Calculations on K2MgZrS4 (P2/m) with DFT-PBEsol yield a directionally averaged hole effective mass (harmonic mean) of 0.631 m0, a Hill-averaged shear modulus GH of 29.96 GPa, an aggregate Young's modulus Y (VRH) of 74.93 GPa, a Hill-averaged Poisson ratio of 0.251, a speed of sound (longitudinal, polycrystalline) of 5.506 km/s and a transverse wave speed cT in a polycrystalline solid of 3.176 km/s.
Calculations on La_Ce in Fe₂CeP₂ (I4/mmm) (substitution level 1/5) with DFT-r2SCAN yield a density of states within about 0.4 eV of the Fermi energy of 1.024 states/eV per atom.
Calculations on a (0 1 0) slab of TaBiO₄ (Cm) (3.9 Å thick layer) with DFT-PBEsol yield a surface formation energy of 0.53 J/m2.
Calculations on GeP (R3̄m) with rVV10 yield an average volume per atom of 22.6 Å³ per atom. Experimentally, GeP (C2/m) has a volume of 20.75 Å³/atom (90 K, diffraction).
With DFT-r2SCAN, we obtain for a neutral Al vacancy in YSc3Al2N6 (P2/m) (24-atom cell, from the pure elements) (remark: doubtful: a reported test of magnetic order or of stability may not show what is said of it) a defect formation energy of 6.59 eV.
Calculations on ZnCdMgSe₃ (Imm2) with DFT (LDA) yield an average volume per atom of 25.1 Å³ per atom.
With DFT-HSE06, we obtain for a (0 1 0) slab of ZnTlLiSe₂ (C2/m) (8.3 Å thick layer) an electron affinity of 2.71 eV.
Calculations on a (112̄0) slab of Ga₂In₃P₂Sb₃ (R3m) (6.5 Å thick layer) with DFT (LDA) yield an electron affinity of 4.62 eV.
With DFT-r2SCAN, we obtain for Li_Zn in ZnAg₂I₄ (Pmn2₁) (substitution level 1/4) a substitutional energy of -0.18 eV.
With DFT-HSE06, we obtain for a (112̄0) slab of Ga₄InAsSb₄ (R3m) (4.3 Å thick layer) a calculated minimum direct energy gap of 1.914 eV.
Calculations on a (0 1 0) slab of HfFe₂PbO₆ (Pmn2₁) (11.1 Å thick layer) with DFT-PBEsol (remark: not the ground state) yield a density of states within about 0.2 eV of the Fermi energy of 0.541 states/eV per atom, a spin polarization ratio near the Fermi energy of -52.39 % and a maximum spin magnetic moment on a single atom of 2.882 Bohr magnetons.
With SevenNet-l3i5 (machine-learned potential), we obtain for In substituting for Cd (site 2 of 2) in BeCd3O4 (Pmn21) (1 in 12) a substitutional energy of -1.07 eV.